DFT results

Task: estimate the LDA result for tetragonal CuSnO2 (P4mm) (remark: doubtful).
Answer: density of states within about 0.2 eV of the Fermi energy 0.380 states/eV per atom

Task: estimate the LDA result for a (010)-oriented surface of orthorhombic Ge2N2O (Cmc21) (11.7 Å thick film).
Answer: ionization potential 6.88 eV

Task: estimate the PET-OMat-S (machine-learned potential) result for monoclinic ordered Ga0.4Al0.6As (Cm) (remark: without LO-TO splitting).
Answer: maximum zone-center phonon frequency (no LO-TO splitting) 371 cm-1

Task: estimate the PBE result for a (11-20)-oriented surface of hexagonal KCaCO3F (P-6m2) (10.3 Å thick film).
Answer: electron affinity 1.71 eV

Q: What does PBEsol give for the (11-20) surface of TiCrSb2 (P-3m1) (4.0 Å film)?
A: The magnetic moment is 0.73 μ_B/atom.

Q: What does rSCAN give for monoclinic SnPbGe2Si2 (Cm) (remark: doubtful: it includes the strain energy of another functional's geometry)?
A: The mixing energy relative to SnGeSi and PbGeSi in the Cm structure is 6.343 meV per atom.

Task: estimate the PET-OMat-S (machine-learned potential) result for a neutral arsenic-site vacancy in orthorhombic Mg3PAs (Pmm2) (relative to the pure elements, supercell of 30 atoms).
Answer: E_form 2.83 eV

Q: What does revPBE give for a (100)-oriented surface of orthorhombic nickel germanide (Pnma) (8.0 Å thick film)?
A: The theoretical Eg is 0.00 eV.

Q: What does LDA give for an ultrathin sheet of monoclinic WMo2Se6 (Cm) (thickness of 2 layers) (remark: doubtful)?
A: The electron affinity is 4.15 eV.

Q: What does PBE give for Sn2GeSTe2 (P3m1) (remark: doubtful: it includes the strain energy of another functional's geometry)?
A: The heat of formation is -0.21 eV per atom.

Q: What does HSE06@PBE give for a (110)-oriented surface of tetragonal NaAgCl2 (P4/mmm) (5.5 Å thick film)?
A: The ionization potential is 6.48 eV.

Task: estimate the PBE result for a (10-10)-oriented surface of trigonal Al5InN6 (P31m) (14.4 Å thick film).
Answer: electron affinity 3.57 eV

Task: estimate the HSE06 result for carbon replacing nitrogen (next to 3 Si) in hexagonal ordered Ge1.5Si1.5N4 (P-6) (C doping level: 12.5%).
Answer: theoretical energy gap between occupied and unoccupied states 0.000 eV

Q: What does rev-vdW-DF2 give for an ultrathin sheet of ScSb2Se4Br?
A: The electron affinity is 4.53 eV.

Task: estimate the r²SCAN result for a (10-10)-oriented surface of Mg2Y Laves phase (15.6 Å thick film) (remark: doubtful: it includes the strain energy of another functional's geometry).
Answer: specific surface energy 0.98 J/m^2

Q: What does GFN1-xTB (tight binding) give for In9AlGa2N12 (P31m)?
A: The modulus of rigidity (Hill average) is 31.49 GPa, the polycrystalline Young's modulus (Hill) is 83.65 GPa, the maximum zone-centre phonon frequency ω_max of the modelled cell is 488.6 cm-1 and the mixing energy relative to In3AlN4 and In3GaN4 in the P3m1 structure is -7.592 meV per atom.

Q: What does PBEsol give for rhombohedral ordered Hf0.5Zr0.5C (R-3m)?
A: The density of states within about 0.2 eV of the Fermi energy is 0.146 states/eV per atom.

Q: What does PBEsol give for a neutral antimony-site vacancy (site 1 of 2) in trigonal B3PSb2 (P3m1) (+1% biaxial strain in the (0001) plane (cubic {111}), 54-atom supercell)?
A: The mean radial shift ⟨Δr⟩ of the defect's first neighbours (negative if inward) is 0.037 Å and the maximum displacement of a host atom from its unrelaxed position is 0.221 Å.

Task: estimate the PBEsol result for rhombohedral ordered LiScTe0.5Se1.5 (R3m) (remark: doubtful: the cell and its end members may not have kept one structure).
Answer: mixing energy relative to LiScTe2 and LiScSe2 in the R3m structure 9.346 meV per atom

Task: estimate the PBE result for a neutral In vacancy in Sc3InN4 (Fmmm) (32-atom cell, from the pure elements).
Answer: E_form 4.37 eV

Task: estimate the HSE06@PBE result for a sheet of ReAg2Cl6 (R-3) (2 layers).
Answer: ionization potential 7.20 eV

In experiments on AlN (P63mc), the formation enthalpy is -318 kJ/mol (298 K, Kubaschewski thermochemical tables).
Q: What does PBE+D3 give for wurtzite aluminum nitride (remark: doubtful: it includes the strain energy of another functional's geometry)?
A: The heat of formation is -1.51 eV per atom.

Q: What does PBE give for a (10-10)-oriented surface of hexagonal MgAu2Al (P63/mmc) (7.6 Å thick film)?
A: The average distance from each atom to its closest neighbor is 2.649 Å, the separation of the film's two opposite outermost atomic planes is 6.174 Å and the minimum interatomic distance is 2.567 Å.

Q: What does PBE0@PBE give for orthorhombic AgNO2 (silver nitrite) (Imm2)?
A: The theoretical minimum direct band gap is 3.987 eV.

Task: estimate the PBEsol result for a slab cut parallel to the (001) plane of In (indium) (about 9 Å thick, with gold in place of the outermost indium).
Answer: theoretical Eg 0.00 eV

Task: estimate the PBE result for a (100)-oriented surface of tetragonal PtAl2 (platinum dialuminide) (I4/mcm) (15.2 Å thick film).
Answer: density of states within about 0.2 eV of the Fermi energy 0.424 states/eV per atom

Task: estimate the MACE-MPA-0 (machine-learned potential) result for monoclinic BaLa2ZrO6 (P21/c).
Answer: lowest Γ-point phonon frequency excluding acoustic modes (imaginary reported as negative) -53.12 cm-1

Task: estimate the LDA result for an ultrathin sheet of hexagonal TiS2 (titanium disulfide) (P63/mmc) (thickness of 2 layers).
Answer: electron affinity 6.39 eV

Experimentally, bulk MgO (rock-salt, Fm-3m) has a band gap of 7.8 eV (approximate).
Task: estimate the r2SCAN+D4 result for a (110)-oriented surface of cubic MgO (magnesium oxide) (F-43m) (4.9 Å thick film).
Answer: theoretical Eg 3.01 eV

Q: What does PBEsol give for a neutral zirconium-site vacancy in C15 ZrV2 (Fd-3m) (24-atom supercell, Zr-rich conditions)?
A: The E_form is 3.89 eV.

Q: What does PBE give for aluminum replacing tin (site 1 of 3) in monoclinic ordered Sn1.5Ge0.5SiN4 (Pm) (substituted fraction x = 1/6) (remark: doubtful: the moment doesn't fit the electron count, so bands are partly filled on this k-mesh)?
A: The total spin magnetic moment of the cell is 0.880 Bohr magnetons and the largest on-site spin moment is 0.195 Bohr magnetons.

Task: estimate the PBE+D3(BJ) result for a substitutional arsenic atom in t-tellurium (substituted fraction x = 1/27) (remark: doubtful: the k-mesh, or the interpolation on it, may be too coarse).
Answer: a-axis length 4.391 Å, cell length c 5.732 Å and ΔV_atom/V_atom -2.077 %